First-principles data

titanium(IV) oxide in P42/nmc, No. 137 | PBEsol | atomic volume 9.6 Å3/atom; vs experiment: TiO2 (P42/mnm): volume = 10.41 Å³/atom (diffraction)
TiWO5 in Pmn21, No. 31 | r²SCAN | atomic volume 13.2 Å3/atom